{"formula": "beta-TaNO", "case": "(001)-oriented surface, 7.7 Å slab", "xc": "PBE0@PBE", "ionization energy [eV]": 8.04}
{"formula": "TaNbC2", "sg": "#164", "xc": "RPBE", "density of states within about 0.4 eV of the Fermi energy [states/eV per atom]": 0.427}
{"formula": "MnP-type PdSi", "experimental value": "volume 14.65 Å³/atom (diffraction)", "xc": "LDA", "mean atomic volume [Å^3/atom]": 14.3}
{"formula": "PtS2", "sg": "#164", "case": "free-standing 2D crystal, 3 ML", "xc": "HSE06", "ionization energy [eV]": 5.83}
{"formula": "zircon-type YAsO4", "sg": "I41/amd", "case": "(110) surface, 10.0 Å film", "xc": "PBEsol", "ionization energy [eV]": 7.65}
{"formula": "Ga4SeS3", "sg": "Cm", "xc": "PBEsol+D3(BJ)", "remark": "doubtful: it includes the strain energy of another functional's geometry", "enthalpy of formation [eV atom⁻¹]": -0.69}
{"formula": "InGaTe2", "sg": "#6", "case": "free-standing 2D crystal, 2 ML", "xc": "HSE06", "calculated direct band gap [eV]": 1.511}
{"formula": "Na3VO4", "sg": "#121", "case": "vanadium-site Mo, on 1 of 4 sublattice sites", "xc": "r2SCANh", "calculated maximum bandgap in the neighbourhood of the Fermi energy [eV]": 3.473, "calculated occupied-unoccupied gap [eV]": 1.565, "M_tot per cell [μ_B]": 1, "largest local magnetic moment (spin contribution) [μ_B]": 0.376}
{"formula": "Sc3InO6", "sg": "#7", "xc": "MACE-MPA-0 (machine-learned potential)", "G_VRH [GPa]": 77.79, "aggregate Young's modulus Y (VRH) [GPa]": 201.7, "maximum phonon frequency at Γ (simulation cell) [1/cm]": 603.5, "energy of mixing ΔE_mix (reference states: In2O3 and Sc2O3, both in space group Pbcn) [meV atom⁻¹]": 10.99, "isotropic Poisson ratio (VRH)": 0.296, "polycrystalline longitudinal sound velocity [km s⁻¹]": 7.455}
{"formula": "orthorhombic ZnGeN2", "case": "(010)-oriented surface, 6.4 Å slab", "xc": "PBEsol", "surface formation energy [J m-2]": 1.78}
{"formula": "YBi3Se4", "sg": "#221", "xc": "LDA", "density of states within about 0.4 eV of the Fermi energy [states/eV per atom]": 0.704}
{"formula": "β-Ga2O3", "case": "(110)-oriented surface, 9.0 Å slab", "xc": "PBE", "remark": "doubtful: the cells may differ in a second way, such as a distortion that only some of them made, so their differences needn't come from the stated change", "surface formation energy [J m-2]": 1.28}